DFT results

## wurtzite SiC, ε_[1-100] = -2%, uniaxial
GFN1-xTB (tight binding) results
volume per atom: 11.2 Å3/atom
experiment: unstrained SiC (P63mc): volume 10.34 Å³/atom (diffraction)

## Ca2Cu in Pnma, no. 62, ε_[100] = +3.6%, uniaxial
PET-OMat-S (machine-learned potential) results
volume per atom: 30.6 Å3/atom